Computed values

crystal; symmetry; case; theory; remark; result; measured
yttrium nickel borocarbide; I4/mmm, no. 139; -; optB86b-vdW; -; "lattice constant a 3.528 Å; lattice constant c 10.367 Å"; a = 3.533 Å (298 K)
Cs2KMnF6; Fm-3m; -; MS2; -; spin moment of Mn 3.22 μB; -
antifluorite dimagnesium silicide; -; -; revPBE+D3; of the electrons alone, at long wavelengths; "refractive index 3.78; birefringence 0.000"; refractive index 3.65
Hg2SO4; P2/c; -; DFT-r2SCAN; -; "lattice constant a 6.339 Å; lattice constant b 4.453 Å; lattice constant c 8.402 Å; cell angle β 92.22 degrees"; a = 6.28, b = 4.427, c = 8.367 Å (X-ray diffraction, on the paper's own axes)
CsCl-type TlI; Pm-3m; -; HSEsol; -; calculated least direct gap 2.41 eV; TlI (Cmcm): band gap 2.79 eV
orthorhombic elemental iodine; -; -; B3LYP; it relaxed far from the starting structure; volume 95.6 Å³/atom; volume 41.15 Å³/atom (100 K, diffraction)
9R-barium ruthenium trioxide; R3̄m, no. 166; -; LAK; without LO-TO splitting; top optical phonon 616 cm-1; highest zone-centre phonon 625 cm⁻¹ (9-layer polytype, single crystal, 300 K, Raman scattering)
NaS₂Yb; R3̄m, no. 166; -; optB86b-vdW; -; "lattice constant a 3.921 Å; lattice constant c 19.677 Å"; a = 3.904 Å (tabulated as the in-plane octahedron edge)
tetragonal strontium molybdate(VI); -; -; DFT-r2SCAN; -; volume 14.6 Å³/atom; volume 14.64 Å³/atom (298 K, diffraction)
cadmium silicon diphosphide chalcopyrite; -; -; B3LYP; -; calculated least direct gap 2.67 eV; smallest direct gap 2.65 eV (chalcopyrite, 293 K, thermoreflectance)
delta-TiH2; Fm-3m; -; B3LYP; -; net moment 0.10 μB/atom; -
B2 LaMg; Pm-3m; -; r²SCANh; -; volume 31.6 Å³/atom; volume 31.29 Å³/atom (diffraction)
B2 caesium iodide; -; -; r²SCAN+D3; -; electronic permittivity 3.16; electronic permittivity 3 (CsCl type, infrared reflectivity oscillator fit)
L12 FePd₃; Pm3̄m, no. 221; -; revPBE+D3; -; "spin moment of Fe 3.31 μB; spin moment of Pd 0.35 μB"; ordered moment 2.86 μB (for Fe, ordered alloy, neutron diffraction), ordered moment 0.47 μB (for Pd, neutron diffraction)
holmium manganite; P6₃cm, no. 185; -; DFT-r2SCAN; -; "lattice constant a 6.081 Å; lattice constant c 11.406 Å"; a = 6.142, c = 11.42 Å (hexagonal)
orthorhombic perovskite strontium metaplumbate; -; -; PBE+D3; -; volume 15.0 Å³/atom; volume 14.54 Å³/atom (diffraction)
MnP-type platinum monosilicide; -; -; revPBE; -; energy of formation -0.65 eV/atom; formation enthalpy -120 kJ/mol (298.15 K)
Zn2GeO4; R-3; -; DFT-PBEsol; -; "lattice constant a 14.258 Å; lattice constant c 9.508 Å"; a = 14.233, c = 9.526 Å (undoped, XRD Rietveld refinement)
CsInTe2; C2/c; -; revPBE; -; "lattice constant a 12.948 Å; lattice constant b 12.949 Å; lattice constant c 18.857 Å; cell angle β 99.90 degrees"; -
ferroelectric sodium nitrite; -; -; PBE+D3; -; calculated least direct gap 2.63 eV; optical gap 3.22 eV (77 K, optical absorption onset)
CaO₅Te₂; P2₁/c, no. 14; -; r²SCAN+rVV10; -; cohesive energy 4.49 eV per atom; -
δ-niobium(III) nitride; -; -; r²SCAN+D4; -; lattice constant a 4.400 Å; a = 4.39 Å (δ, cubic)
monoclinic Cu2GeS3; Cc; -; r²SCAN-L; -; "lattice constant a 6.448 Å; lattice constant b 11.266 Å; lattice constant c 6.474 Å; cell angle β 108.99 degrees"; a = 5.3 Å (on the paper's own axes)
La₁₀OSe₁₄; I4₁/acd, no. 142; -; DFT-HSE06; -; "lattice constant a 15.946 Å; lattice constant c 21.081 Å"; a = 15.92, c = 21.065 Å (293 K, diffraction)
CsCl-type GaRh; -; -; PBE+D3; -; lattice constant a 3.002 Å; a = 3.01 Å (CsCl type)
CsYHgSe3; Cmcm; -; HSE06+D3; -; volume 29.6 Å³/atom; volume 30.65 Å³/atom (153 K, diffraction)
FeB-type thorium monosilicide; -; -; rVV10; -; energy of formation -0.62 eV/atom; formation enthalpy -30.6 kcal/mol (298 K)
ZnSO4·7H2O; P212121; -; vdW-DF3-opt2; -; calculated least direct gap 4.79 eV; -
L21 HfRu₂Sn; -; -; r²SCAN+rVV10, corrected for spin-orbit coupling; -; energy of formation -0.71 eV/atom; -
orthorhombic zinc germanium dinitride; -; -; BEEF-vdW; -; energy of formation -0.13 eV/atom; -
defect chalcopyrite zinc indium telluride; -; -; HSE06+D3; -; "lattice constant a 6.060 Å; lattice constant c 12.159 Å"; a = 6.122, c = 12.24 Å (defect chalcopyrite, 298 K)
Al₄B₁₄Ba₆O₃₃; P1̄, no. 2; on the r2SCAN structure; HSE06 with spin-orbit coupling; -; calculated least direct gap 6.29 eV; -